How well do first-principles methods describe Pb3P4O13 (P-1)?

Volume
- experiment: 13.81 Å³/atom (diffraction)
- calculated, r²SCAN: 13.9 Å³/atom
- calculated, HSE: 14.23 Å³/atom
- calculated, HSE06+D3: 13.63 Å³/atom